DFT results

| formula | space group | system | method | remark | result | lab value |
|---|---|---|---|---|---|---|
| Te2Se | - | isolated sheet, two layers, parallel, Te over Se | HSE06+D3 | doubtful | conduction band minimum below the vacuum level 5.3 eV | - |
| YNi | P63/mmc | - | rev-vdW-DF2 | doubtful: it includes the strain energy of another functional's geometry | ΔH_f -0.4 eV atom⁻¹ | - |
| Fe2CoPt | No. 187 | - | optB88-vdW | - | D(E) averaged from about 0.4 eV below to about 0.4 eV above E_F 1.145 states/eV per atom; spin polarization around the Fermi energy -56.50 %; largest on-site spin moment 2.715 μB | - |
| NaTaO3 | No. 161 | - | CAM-B3LYP | - | calculated band gap E_g 7.4 eV | NaTaO3 (perovskite): band gap = 4.0 eV (approximate value) |
| CoPdGe2 | Pmc21 | 1 + 1 superlattice | PET-OMat-S (machine-learned potential) | - | G_VRH 54.12 GPa; Hill-averaged Young's modulus 143.5 GPa; highest Gamma-point phonon wavenumber of the calculated cell 271.9 cm⁻¹; VRH Poisson's ratio 0.326; aggregate compressional wave velocity V_P 4.906 km s⁻¹; aggregate shear-wave velocity V_S 2.494 km s⁻¹ | - |
| AlS | No. 139 | - | RPA@r2SCAN | - | ΔH_f -1.0 eV atom⁻¹ | - |
| Ti4Mn3Rh | No. 123 | - | LAK | - | D(E) averaged from about 0.4 eV below to about 0.4 eV above E_F 0.880 states/eV per atom | - |
| Ru2NiPt8Au | No. 25 | 1 + 1 superlattice | GGA-PBEsol | - | magnetic moment 0.1 μB per atom | - |
| RuNiPt4 | No. 38 | - | PET-OMat-S (machine-learned potential) | - | ΔH_f 0.0 eV atom⁻¹ | - |
| La2CuAuIn2Ga4 | Pmm2 | 2 + 2 superlattice | r²SCAN | - | average nearest-neighbor distance around Au (CN = 5) 2.643 Å | - |
| Rb2K2ZnCdPbSn | Cm | 2 + 2 superlattice | PET-MAD-S 1.6 (machine-learned potential) | - | atomic volume 40 Å³ per atom | - |
| ordered Sr0.5Ca0.5NbO3 | No. 123 | 1 + 1 superlattice | r²SCAN | - | D(E) averaged from about 0.4 eV below to about 0.4 eV above E_F 0.253 states/eV per atom | - |
| HfZrCuAgSn4 | No. 25 | 1 + 1 superlattice | r²SCAN | - | ΔH_f -0.2 eV atom⁻¹ | - |
| RbHTe | No. 11 | - | TM | - | m_h* (harmonic average over directions) 0.703 m_e | - |
| ordered LiLuPdSi0.5Ge0.5 | No. 160 | 1 + 1 superlattice | DD-PBE0 | - | calculated band gap E_g 0.6 eV | - |
| AlB2-type YB2 | P6/mmm | - | SevenNet-0 (machine-learned potential) | - | atomic volume 12 Å³ per atom | volume = 11.98 Å³/atom (diffraction) |
| ordered Ba0.5Sr0.5FeCoP2 | No. 21 | 2 + 2 superlattice | HSE | - | D(E) averaged from about 0.4 eV below to about 0.4 eV above E_F 0.279 states/eV per atom | - |
| Heusler MnCo2Si | No. 225 | - | GGA-PBEsol | - | atomic volume 11 Å³ per atom | volume = 11.09 Å³/atom (diffraction) |
| ordered Sc2Zr0.5Ti0.5O | No. 187 | 1 + 1 superlattice | MS2 | - | D(E) averaged from about 0.4 eV below to about 0.4 eV above E_F 0.852 states/eV per atom | - |
| ZnCdC2N4 | P-3m1 | 3 + 3 superlattice | BEEF-vdW | - | atomic volume 13 Å³ per atom | - |
| SrCuSi2 | Cmcm | - | r2SCAN+D4 | - | D(E) averaged from about 0.4 eV below to about 0.4 eV above E_F 0.318 states/eV per atom | - |
| ordered Hf0.5Zr0.5Si0.5Ge0.5Se4 | No. 3 | 2 + 2 superlattice | r²SCAN | - | ΔH_f -0.8 eV atom⁻¹ | - |
| WPd2Cd | No. 166 | - | r²SCAN | - | calculated band gap E_g 0.0 eV | - |
| NbVCr4 | No. 216 | 1 + 1 superlattice | DFT-LDA | - | D(E) averaged from about 0.4 eV below to about 0.4 eV above E_F 1.192 states/eV per atom | - |
| Ba2Ca2Mg3Cd | Fmmm | 1 + 1 superlattice | mBEEF | - | calculated band gap E_g 0.0 eV | - |
| TiCrMn | I4mm | - | r²SCAN | - | atomic volume 12 Å³ per atom | - |
| ordered MoSi0.5Ge1.5 | No. 38 | - | GGA-PBEsol | - | aggregate shear-wave velocity V_S 4.327 km s⁻¹; Debye temperature from elastic constants 582.5 K | - |
| CsKRbAu3As2 | R-3m | 2 + 2 superlattice | r²SCAN | - | electron band mass 0.30 m_e | - |
| PdPt2NiSiGe | No. 156 | 1 + 1 superlattice | GGA-PBEsol | - | D(E) averaged from about 0.4 eV below to about 0.4 eV above E_F 0.341 states/eV per atom | - |
| rock-salt VC | - | - | DFT-LDA | - | atomic volume 9 Å³ per atom | volume = 9.14 Å³/atom (diffraction) |
| Nb2Fe | No. 139 | - | HSE | - | magnetic moment 0.3 μB per atom | - |
| TlInSb4 | P6/mmm | 1 + 1 superlattice | TPSS | - | D(E) averaged from about 0.4 eV below to about 0.4 eV above E_F 0.465 states/eV per atom | - |